At the r2SCAN+rVV10 level, MoO2(OH) (P1) shows a static dielectric constant of 13. According to r2SCAN, Ni₂MgSi (Fm3̄m, No. 225) has a phonon-limited resistivity at 300 K along the best direction in r2SCAN of 9.64 μΩ cm, a ratio of the highest to the lowest resistivity by direction in r2SCAN of 1, a phonon-limited resistivity at 77 K by Ziman's formula in r2SCAN of 1.60 μΩ cm, a rise of the phonon-limited resistivity with temperature at 300 K in r2SCAN of 0.362 % per K, a Drude lifetime of the electrons at 300 K in r2SCAN of 10.9 fs and a plasma energy in r2SCAN of 6.81 eV. At the r2SCAN level, ZrSc₂C₂ (R3̄m, No. 166) shows a calculated band gap of 0.0 eV. According to r2SCAN, Ba2TiO4 (C2/m) has a formation energy of -3.3 eV per atom. In the lab, Ba2TiO4 (P21/c) shows a formation enthalpy of -2243 kJ/mol (298 K). At the r2SCAN level, Sc2TiPt3 (P4/mmm) shows a formation energy of -1.2 eV per atom. At the r2SCAN level, Mg₃B₅C (P6̄2m, No. 189) shows a width of the clear window above the lowest plasmon of 1.92 eV, a width of the hyperbolic range of photon energy of 0.00 eV, a chroma C* of 18, a lightness L* of 64, a redness a* of 17 and a yellowness b* of 7. At the r2SCAN level, Ni₂FeP₂ (C2/m, No. 12) shows a largest atomic moment of 2.79 μB, a magnetisation of 0.00 T, a size of the spin polarisation at Fermi level of 0.0 % and a lead of parallel spins over the best other order of -74 meV per magnetic atom. According to PBE, AlPt (P6̄m2, No. 187) has a calculated band gap of 0.0 eV. As measured, AlPt (P213) has a band gap of 0 eV (a metal, no gap). At the r2SCAN level, NiCu₃S₈ (R3̄, No. 148) shows a share of sunlight that a flat surface absorbs of 62 %, a plasmonic quality −ε1/ε2 at 633 nm of 0.00, a reflectance at 633 nm of 17 %, a transmittance of daylight through a film 10 nm thick of 74 %, a contrast of the reflectance between polarisations at 633 nm of 5 points and a ratio of the second-greatest to the greatest of the three principal plasma energies of 1. According to HSE06, Mg₃NF₃ (Pm3̄m, No. 221) has a calculated band gap of 5.4 eV. At the r2SCAN level, Tl₃Se₂ (R3̄m, No. 166) shows a density of 8.50 g/cm³, an energy above competing phases of 26 meV/atom, a cohesive energy of 2.66 eV/atom and a states at Fermi level of 0.38 per eV per atom. According to r2SCAN, CdYSb (P4/nmm, No. 129) has a formation energy of -0.7 eV per atom. According to PBE, BaZnP (P63/mmc) has a volume of 25 Å³ per atom. At the r2SCAN+rVV10, from the Fermi surface level, CsAu2Zn (R-3m) shows a mean plasma frequency of 4.63 eV. At the r2SCAN level, CsCd2As2H (I4mm) shows a formation energy of -0.3 eV per atom. According to phonons alone in PBEsol, at 300 K, LaAlGeH (P4/nmm) has a mean free path of electrons at 300 K of 6.7 nm. According to r2SCAN, Zn(HCO2)2 (Imm2) has an electronic permittivity of 2.64, a lowest optical vibration at Γ of -136 cm⁻¹ and a highest vibration at Γ, with the longitudinal shift of 3011 cm⁻¹. According to r2SCAN, cadmium metasilicate (CdSiO₃) (R3̄, No. 148) has a density of 6.05 g/cm³, an energy above competing phases of 153 meV/atom and a cohesive energy of 5.04 eV/atom. In the lab, CdSiO3 (orthorhombic) shows a density of 4.93 g/cm³ (298 K). According to r2SCAN, InLa₂Ge₂ (P4/mbm, No. 127) has a density of 6.73 g/cm³, an energy above competing phases of -42 meV/atom, a cohesive energy of 4.47 eV/atom and a states at Fermi level of 0.47 per eV per atom. According to r2SCAN, ZnCd₂Sr₂ (Immm, No. 71) has a width of the hyperbolic range of photon energy of 0.00 eV, a chroma C* of 9, a lightness L* of 84, a redness a* of 2, a yellowness b* of 9 and a least plasma energy over polarisations of 3.27 eV. According to r2SCAN, TlRb₃F₆ (I4/mmm, No. 139) has an electronic permittivity of 2.05, a lowest optical vibration at Γ of -119 cm⁻¹ and a highest vibration at Γ, with the longitudinal shift of 494 cm⁻¹. At the PBE level, BiTl₂HgAu₂ (Fmm2, No. 42) shows a volume of 26 Å³ per atom. At the GW (G₀W₀@r2SCAN) level, VSnKO₄ (Cmcm, No. 63) (start: r²SCAN) shows a calculated band gap of 3.9 eV. According to r2SCAN+U, CrLi₂O₂F (P3̄m1, No. 164) has a volume of 9 Å³ per atom.